L12 TiIr3 (Pm-3m), W substituting for Ir, 8.33% W / DFT (PBEsol) / unit-cell parameter a 3.851 angstrom / average nearest-neighbor distance at the 12-coordinate dopant site 2.746 angstrom / volumetric strain based on volume per atom 1.408 %
TiNi2Cu (Pmmn), Zr on the Ti site, site fraction 1/8 / r2SCAN meta-GGA / unit-cell parameter a 4.214 angstrom / lattice parameter b 5.160 angstrom / lattice parameter c 4.410 angstrom / average nearest-neighbor distance at the 12-coordinate dopant site 2.632 angstrom / volumetric strain based on volume per atom 1.619 %
SrCaMgPAs (Cmc21), N substituting for P, 1 in 6 / HSE06 hybrid DFT / unit-cell parameter a 4.256 angstrom / lattice parameter b 16.38 angstrom / lattice parameter c 7.282 angstrom / average nearest-neighbor distance at the 6-coordinate dopant site 2.658 angstrom / volumetric strain based on volume per atom -2.432 %
Hf3TiNbN5 (R3m) / r2SCAN meta-GGA / unit-cell parameter a 3.148 angstrom / lattice parameter c 38.52 angstrom
LaRuFeP2 (I-4m2), Lu on the La site, site fraction 1/5 / r2SCAN meta-GGA / unit-cell parameter a 3.919 angstrom / lattice parameter c 10.67 angstrom / average nearest-neighbor distance at the 16-coordinate dopant site 3.213 angstrom / volumetric strain based on volume per atom -2.978 %
YSi2 (P6/mmm) / r2SCAN meta-GGA / unit-cell parameter a 4.066 angstrom / lattice parameter c 4.000 angstrom; vs experiment: a = 3.85, c = 4.14 Å (diffraction)
CeRh2Si2 (I4/mmm), Ir substituting for Rh, 1 in 10 / DFT (PBEsol) / unit-cell parameter a 4.041 angstrom / lattice parameter c 10.03 angstrom / average nearest-neighbor distance at the 4-coordinate dopant site 2.400 angstrom / volumetric strain based on volume per atom 0.119 %
HfAuIn (P-6m2) / r2SCAN meta-GGA / unit-cell parameter a 4.684 angstrom / lattice parameter c 3.150 angstrom / ρ 13.61 g/cm^3 / mean nearest-neighbor separation 2.846 angstrom / closest atom–atom distance 2.704 angstrom